Ni2GaSnAl [P2/m]; optB88-vdW; electronic density of states near the Fermi level (within about 0.4 eV): 0.264 states/eV per atom
Sc5HfAg4 [P4/mmm]; PBEsol; electronic density of states near the Fermi level (within about 0.2 eV): 0.976 states/eV per atom; G_VRH: 37.40 GPa; polycrystalline Young's modulus (Hill): 98.36 GPa; second-order elastic constant C11: 126.3 GPa; second-order elastic constant C12: 65.49 GPa; second-order elastic constant C13: 74.55 GPa
TiSnPtS6 [Cm, no. 8]; mBEEF (remark: doubtful); direction-averaged hole mass mh (harmonic mean): 0.890 mₑ
Ce2S2Te [I4/mmm, no. 139]; MACE-MPA-0 (machine-learned potential); G_VRH: 8.97 GPa; polycrystalline Young's modulus (Hill): 24.96 GPa; second-order elastic constant C11: 73.21 GPa; second-order elastic constant C12: 28.29 GPa; second-order elastic constant C13: 13.33 GPa; second-order elastic constant C33: 86.64 GPa
InGa3Al4N8 [R3m, no. 160]; LDA (remark: doubtful: it includes the strain energy of another functional's geometry); formation energy per atom: -1.30 eV/atom
Mg2ZrTiO6 [R3]; HSE06; calculated bandgap energy: 5.16 eV
GeAs4STe6 [P-3m1, no. 164], biaxially strained by +1% in the (0001) plane; GLLB-SC; calculated min. direct gap: 0.608 eV
GaBN2 [P-4m2, no. 115]; PET-MAD-S 1.6+D3(BJ) (machine-learned potential); formation energy per atom: -0.72 eV/atom
Cu4CoSi2S7 [C2, no. 5]; MACE-MPA-0 (machine-learned potential) (remark: not the ground state); G_VRH: 30.51 GPa; polycrystalline Young's modulus (Hill): 80.36 GPa; ν_VRH: 0.317; longitudinal sound velocity vl (polycrystalline): 5.356 km s⁻¹; polycrystalline shear wave velocity: 2.773 km s⁻¹; Debye temperature derived from elastic moduli: 354.3 K
CdZn2SeTe2 [P3m1, no. 156], +1.5% axial strain along [11-20] at fixed cross-section; TPSSh; calculated min. direct gap: 0.877 eV
BaCaCd2Bi4 [Imma]; PBEsol; formation energy per atom: -0.49 eV/atom
C12H30I4N2 [C2/m, no. 12], pressurized to 1.5 GPa; r2SCAN (remark: doubtful: two programs disagree under PBEsol); cell length b: 7.478 Å; vs measured: C12H30I4N2 (C2/m): a = 25.963, b = 7.559, c = 5.826 Å (single crystal, 295 K, single-crystal X-ray diffraction, on the paper's own axes)
BaIn2SnO6 [R-3, no. 148], at the lattice parameters of SrIn2SnO6; r²SCAN+rVV10; calculated min. direct gap: 3.201 eV
double perovskite Ba2MgUO6, biaxially strained by +2% in the (111) plane; r2SCAN (remark: without LO-TO splitting); highest Γ-point phonon frequency: 731 1/cm; vs measured: unstrained Ba2MgUO6 (Fm-3m): highest zone-centre phonon = 753 cm⁻¹ (powder, Raman)
SrNiSe3 [P63mc, no. 186]; PET-MAD-S 1.6 (machine-learned potential) (remark: without LO-TO splitting); highest Γ-point phonon frequency: 283 1/cm
WMo2TaO8 [P2/m, no. 10], +2.25% [100]/[001] shear strain; OFR2; electronic density of states near the Fermi level (within about 0.4 eV): 0.431 states/eV per atom
Sr2HfS4 [Pbam, no. 55]; PBEsol; polycrystalline shear wave velocity: 2.566 km s⁻¹; Debye temperature derived from elastic moduli: 294.3 K
YIr3Si2 [P6/mmm, no. 191]; PET-OMat-S (machine-learned potential); volume per atom: 16.4 A^3/atom
Y3PdIn5 [P-62m, no. 189]; PET-MAD-S 1.6 (machine-learned potential); min. optical phonon freq. at Γ (imag. as negative): 66.93 1/cm
PbCd4Se5 [I4/mmm, no. 139]; PET-MAD-S 1.6 (machine-learned potential); bulk modulus K: 58 GPa
Pt3TiTeSe7 [Cm, no. 8], +1.6% biaxial strain parallel to (001), zero out-of-plane strain; rev-vdW-DF2; calculated bandgap energy: 0.00 eV
hexagonal diamond Si; HISS; average electron effective mass: 0.26 mₑ; vs measured: Si (Fd-3m): electron mass = 0.26 mₑ (a conductivity mass)
scheelite-type CaMoO4 [I41/a]; r2SCAN; volume per atom: 13.0 A^3/atom; vs measured: volume = 12.98 Å³/atom (diffraction)
K3Rb3H4Br2 [C2, no. 5]; BLYP+D3; volume per atom: 32.3 A^3/atom
VW3 [Immm], -2.4% biaxial strain in the (010) plane, other dimensions held; r2SCAN; mean nearest-neighbour distance: 2.631 Å; min. V–1NN distance: 2.623 Å; largest V–ligand distance in the first coordination shell: 2.689 Å
Al5As4P [I-4]; HSE06; bulk modulus K: 79 GPa
IrRhPb4 [P4/mmm]; PET-OMat-S (machine-learned potential); G_VRH: 8.23 GPa; polycrystalline Young's modulus (Hill): 23.90 GPa; second-order elastic constant C11: 93.85 GPa; second-order elastic constant C12: 86.01 GPa; second-order elastic constant C13: 68.72 GPa; second-order elastic constant C33: 112.5 GPa
Zn4HgSeTe4 [I4mm, no. 107]; PET-OMAD-S (machine-learned potential) (remark: without LO-TO splitting); highest Γ-point phonon frequency: 208 1/cm
Rh2NiAl4 [R-3m], -4.5% biaxial strain in the (0001) plane; r2SCAN; volume per atom: 13.5 A^3/atom
MgIr2O6 [Cmmm, no. 65]; MS1; electronic density of states near the Fermi level (within about 0.4 eV): 0.457 states/eV per atom
LaV2O6 [C2/m, no. 12]; vdW-DF2; magnetization M: 0.11 μ_B/atom
HfTiMoPd [P4mm, no. 99]; r²SCAN+rVV10; volume per atom: 16.7 A^3/atom